Crystal	Symmetry	Case	Theory	Remark	Result	lab value
Cs5AuO2Te	P4/mmm	-	hybrid DFT (HSE06)	without LO-TO splitting	top zone-centre optical mode 573 cm^-1	-
CaAu2In	Fm-3m	-	hybrid DFT (HSE06)	-	theoretical bandgap energy 0.00 eV	-
WVPd4	P4/mmm	-	DFT-PBEsol	-	lowest zone-center optical phonon frequency (negative if imaginary) 70.77 cm^-1; phonon contribution to the basal-plane electrical resistivity at 300 K 10.58 μΩ cm; phonon-induced electrical resistivity in the c direction at 300 K 21.51 μΩ cm; electron-phonon coupling strength λ 0.419; conduction-electron mean free path at 300 K 7.416 nm	-
Sn3Ge2Te10	P-3m1	-	DFT (LDA)	-	formation energy -0.09 eV/atom	-
MgZnS2	Pmc21	-	DFT-PBEsol	-	energy relative to the R3m phase -9.11 meV/atom	-
BiAlO3	Cm	on the lattice of BiGaO3	DFT-PBEsol	-	theoretical minimum direct energy gap 2.785 eV	-
TaIrRhZn	I-4m2	+0.75% uniaxial strain parallel to [001]	hybrid DFT (HSE06)	-	electronic density of states near the Fermi level (within about 0.2 eV) 0.234 states/eV per atom; avg. Fermi velocity v_F 8.624 10⁵ m/s; elastic strain energy 0.489 meV/atom; uniaxial normal stress (compression negative) 1.447 GPa	-
Hf2NbRh6Zn3	Immm	-0.75% uniaxial strain parallel to [010]	DFT (r2SCAN)	-	volume 14.9 Å³ per atom	-
Li2CdI4	P-42m	-	DFT (r2SCAN)	-	m_h* (harmonic average over directions) 0.918 m₀	-
BaLa2O3	P-3m1	-	AM05	without LO-TO splitting	top zone-centre optical mode 333 cm^-1	-
Hf2RuRh	Fm-3m	-	r²SCAN+D3(BJ)+SOC	-	theoretical bandgap energy 0.00 eV	-
Ta2O5 (ditantalum pentoxide)	C2/m	biaxially strained by +2% in the (100) plane	DFT (r2SCAN)	-	longest Ta bond length in the first coordination shell 2.074 Å; out-of-plane strain ε_⊥ for the (100) orientation -1.106 %	-
CaTaGe	P4/nmm	-	DFT-PBEsol	-	bulk elastic modulus 69 GPa	-
W2VSi2Ge	Cmmm	constrained to the Ti2VSi2Ge lattice	hybrid DFT (HSE06)	-	theoretical bandgap energy 0.00 eV	-
Mg2PtAg	Cmmm	-	r²SCAN+SOC	-	formation energy -0.52 eV/atom	-
Al5Ge3	P1	on the lattice of Si5Ge3	MS-PBEl	-	theoretical bandgap energy 0.00 eV	-
Al6GaP4As3	R3m	-	GW (G0W0@r²SCAN)	-	theoretical bandgap energy 1.78 eV	-
Mg2LaAs2	P-3m1	-	DFT-PBEsol	-	formation energy -0.95 eV/atom	-
BiSb3S4Te2	Cm	+2% uniaxial strain parallel to [010]	HISS	-	theoretical minimum direct energy gap 1.039 eV	-
SrAg2Al3	P6/mmm	-	PET-MAD-S 1.6 (machine-learned potential)	-	bulk elastic modulus 65 GPa	-
FrCsAgGaF6	F-43m	-	EV93	doubtful	m_h* (harmonic average over directions) 2.425 m₀	-
LiCaBN2	I-4m2	-	DFT (r2SCAN)	-	theoretical minimum direct energy gap 2.961 eV	-
CsAg2I3	Immm	-	r²SCAN+D3(BJ)-ATM+SOC	-	volume 38.1 Å³ per atom	CsAg2I3 (Pnma): volume 39.52 Å³/atom (diffraction)
W3TiSe4Te4	Pmm2	-	r²SCAN+rVV10	-	ρ 8.333 g/cm³; mean distance to the closest neighbouring atom 2.598 Å; a-axis length 3.456 Å; lattice constant b 13.63 Å; unit-cell parameter c 6.033 Å; average distance from the Ti site to its 6 nearest neighbors 2.631 Å	-
Cd4ZnTe5	Imm2	-	DFT-PBEsol	doubtful	static k value 12.0	-
CsLaPbF6	P3	-	DFT-PBEsol	without LO-TO splitting	top zone-centre optical mode 385 cm^-1	-
La2Rh4NiPdB2	I4/mmm	-	rev-vdW-DF2	-	electronic density of states near the Fermi level (within about 0.2 eV) 0.181 states/eV per atom	-
Rh2SnPb3	Pn-3m	-	DFT-PBEsol	-	theoretical bandgap energy 0.00 eV	-
Mg4IrAuSn2	P-6m2	-	MS-PBEl	-	formation energy -0.40 eV/atom	-
Al3BP3As	Pmm2	biaxially strained by +0.5% in the (001) plane	MGGAC	-	theoretical bandgap energy 1.58 eV	-
GaAl2BP4	P3m1	biaxially strained by +1% in the (0001) plane	optPBE-vdW	-	volume 19.1 Å³ per atom	-
SrCaCdAsSb	Cmc21	+2% uniaxial strain parallel to [100]	MS0	-	theoretical bandgap energy 0.82 eV	-